DFT results

formula; system; experiment; theory; calculated widest gap near the Fermi level [eV]; calculated gap between filled and empty levels [eV]
CdLu2S4 thiospinel; neutral Cd vacancy (VCd), 28-atom supercell; undoped CdLu2S4 (Fd-3m): band gap 2.5 eV (powder, 300 K, optical); GGA-PBEsol; 1.347; 0.000